First-principles data

InGa3Sb3As (P3m1) by PBEsol => volume 28.5 Å^3/atom
B1 LaSb by PBE (remark: doubtful) => electronic density of states near the Fermi level (within about 0.2 eV) 0.133 states/eV per atom
CaMn2PAs (P3m1), P = 4 GPa by PBE => net spin moment 0.00 μ_B/atom
CuAu-ordered Ga2PAs (P-4m2), -3% biaxial strain in the (001) plane, other dimensions held by PBEsol (remark: without LO-TO splitting) => ω_max(Γ) 372 cm⁻¹
CaPbHf2O6 (Amm2) by r²SCAN => unit cell dimension a 4.094 Å, b 8.072 Å, c lattice constant 8.186 Å, theoretical density 8.597 g/cm^3, average nearest-neighbour interatomic distance 2.125 Å, shortest Hf–X distance (X in the first shell) 2.005 Å
AsS (Fm-3m) by MACE-MPA-0 (machine-learned potential) => K0 75 GPa; vs experiment: AsS (P21/c): bulk modulus = 10.5 GPa (single crystal, hydrostatic single-crystal X-ray diffraction to 5.4 GPa)
C15 CaPd2 (Fd-3m) by PBE (remark: without LO-TO splitting) => ω_max(Γ) 239 cm⁻¹
YSc2Al3N6 (C2/m), +1% biaxial strain in the (001) plane by LDA => calculated band gap 0.82 eV
SnZrS2 (R-3m), P = 2 GPa by PBEsol => electronic density of states near the Fermi level (within about 0.2 eV) 0.551 states/eV per atom, mean Fermi speed 5.519 10⁵ m/s
Pb2ZrHfO6 (P4/mmm) by PBE (remark: without LO-TO splitting) => ω_max(Γ) 726 cm⁻¹
HfV3O8 (Pmmm), +4.5% (001) biaxial strain, out-of-plane dimension fixed by PBEsol => maximum spin magnetic moment on a single atom 1.151 μ_B, avg. in-plane stress (+ = tension) 21.51 GPa
Li2HfMoO6 (R3), -1.5% uniaxial strain along [0001], other dimensions held by PBEsol => strain energy per atom 2.120 meV/atom, uniaxial stress (tension positive) -3.730 GPa
Ta2NbSi6 (C222) by PBEsol => formation energy from the elements -0.61 eV atom⁻¹
MnFeCo2Ni4 (Pmm2) by MACE-MPA-0 (machine-learned potential) => formation energy from the elements -0.06 eV atom⁻¹
Y2PdInPb4 (P4/mmm) by PET-OMAD-S (machine-learned potential) => K0 62 GPa
CoTaSi2 (Pmmm) by PBE => electronic density of states near the Fermi level (within about 0.2 eV) 0.733 states/eV per atom, mean Fermi speed 3.432 10⁵ m/s